Computed values

In the lab, Zn0.8Mg0.2O (P63mc) shows an electron affinity of 3.7 eV (film, UPS and UV-vis Tauc gap).
Q: What does BLYP give for a MgZn4O5(010) slab (Immm, no. 71) (film thickness 6.4 Å)?
A: The electron affinity (EA) is 3.56 eV.

Task: estimate the r²SCAN result for a La3NPBi(010) slab (P2_1/m, no. 11) (film thickness 4.3 Å).
Answer: electron affinity (EA) 2.52 eV

Q: What does HISS give for an orthorhombic LaYO3(100) slab (film thickness 9.1 Å)?
A: The electron affinity (EA) is 1.70 eV.

Task: estimate the MS1 result for a Pb2SnSTe2(11-20) slab (P3m1, no. 156) (film thickness 6.6 Å).
Answer: electron affinity (EA) 3.91 eV

Task: estimate the r²SCAN result for a (010) film of Ba2InPbP (~10 Å thick, indexed on the ordered crystal's axes).
Answer: electron affinity (EA) 3.05 eV

Task: estimate the PBEsol result for a Mg2Pb2Se3Te(010) slab (P1, no. 1) (film thickness 4.2 Å).
Answer: electron affinity (EA) 3.10 eV

Q: What does r2SCAN+D4 give for a LiPF6(001) slab (Fm-3m, no. 225) (film thickness 14.6 Å)?
A: The electron affinity (EA) is 1.45 eV.

Task: estimate the HSE06 result for a RbSnCl3(010) slab (Amm2, no. 38) (film thickness 7.6 Å) (remark: doubtful: the cells may differ in a second way, such as a distortion that only some of them made, so their differences needn't come from the stated change).
Answer: electron affinity (EA) 2.47 eV

Task: estimate the PBEsol result for a (10-10) film of AlSiO3 (about 8 Å thick (on the ordered crystal's own axes), with Te for the outermost O).
Answer: electron affinity (EA) 3.03 eV

Q: What does EV93 give for an YScCS(11-20) slab (R3m, no. 160) (film thickness 5.3 Å)?
A: The electron affinity (EA) is 2.53 eV.

Task: estimate the LDA result for a PbO2(100) slab (Pnnm, no. 58) (film thickness 12.5 Å).
Answer: electron affinity (EA) 7.70 eV

Q: What does r²SCAN give for an In2SeS(110) slab (Pmn2_1, no. 31) (film thickness 11.4 Å)?
A: The electron affinity (EA) is 4.80 eV.

Task: estimate the r²SCAN result for a SrZnOTe(11-20) slab (P6_3mc, no. 186) (film thickness 8.3 Å).
Answer: electron affinity (EA) 1.96 eV

Q: What does LDA give for a CsPbAs(010) slab (R3m, no. 160) (film thickness 15.3 Å)?
A: The electron affinity (EA) is 2.65 eV.

Q: What does PBEsol give for the (010) surface of Hg3S2Se (Cmc21) (3.6 Å film)?
A: The electron affinity (EA) is 4.44 eV.

Q: What does PBEsol give for an In4AlAs3Sb2(11-20) slab (R3m, no. 160) (film thickness 4.4 Å)?
A: The electron affinity (EA) is 3.70 eV.